Calculated properties

cubic caesium lead bromide (+1.2% [110] uniaxial strain) was studied in PBE, where its mean electron effective mass equals 0.23 electron masses.
CsMnCl3 (space group R-3m) was studied in WC (remark: not the ground state), where its largest spin moment on one atom equals 4.321 μB.
Within PBEsol, SnO2 (space group P63/mmc) is found to have a volume of 28.8 Å³ per atom. In experiments on SnO2 (P42/mnm), the volume is 11.92 Å³/atom (diffraction).
CdMg₃O₄ (space group Pm-3m) (+2% isotropic strain within the (110) plane) was studied in WC, where its computed band gap equals 0.90 eV.
Within PBEsol, V₂FeO₆ (space group C2/m) is found to have a formation energy of -2.10 eV per atom. Experimentally, V2FeO6 (phase not stated) has a formation enthalpy of -1899 kJ/mol (298 K).
Within PBEsol, a nanosheet of Bi₃SbTe₆ (+2% in-plane biaxial strain) is found to have an electron affinity of 4.72 eV.
rock-salt calcium monotelluride (+1% [001] uniaxial strain) was studied in r²SCAN, where its lowest optical phonon at the zone centre (negative if imaginary) equals 147.3 cm⁻¹.
Within PBEsol+D3, Al₂Ga₂N₃Sb (space group Pm) (in the Ga₂Al₂N₃As lattice) is found to have a density of states within about 0.2 eV of the Fermi level of 0.130 states/eV per atom.
Within r2SCAN+rVV10, a nanosheet of Bi₅SbTe₉ is found to have an ionization potential of 5.42 eV.
Within PBE, MnFeGa2F10 (space group C2/m) (+1.5% biaxial strain in the (001) plane) is found to have a volume of 13.6 Å³ per atom.
Sr2BN2Cl (space group R-3m) (on the lattice of Sr2BN2Br) was studied in PBEsol (remark: without LO-TO splitting), where its highest zone-center phonon frequency equals 1715 cm⁻¹.
BaLiAs (space group P-6m2) was studied in PET-MAD-S 1.6 (machine-learned potential), where its formation energy equals -1.15 eV per atom.
GeSnSSe (space group R3m) was studied in SevenNet-l3i5 (machine-learned potential), where its lowest optical phonon at the zone centre (negative if imaginary) equals 57.62 cm⁻¹.
Pb2AlNbO6 (space group P4/mmm) (+2% biaxial strain in the (001) plane) was studied in PBE (remark: without LO-TO splitting), where its highest zone-center phonon frequency equals 719 cm⁻¹.
Within PBEsol+D3, Ga₄PAs₃ (space group Pm) (pressurized to 1.5 GPa) is found to have a computed smallest direct gap of 0.825 eV. Experimentally, Ga4PAs3 (alloy, F-43m) has a band gap of 1.72 eV (film, photoluminescence).
orthorhombic GeS (space group Pnma) (-1.5% biaxial strain in the (100) plane) was studied in GLLB-SC, where its hole mass (harmonic mean over directions) equals 0.565 m_e. When unstrained GeS (orthorhombic layered, Pnma) is measured, the hole mass is 2.44 m_e (along c, 77 K, ARPES).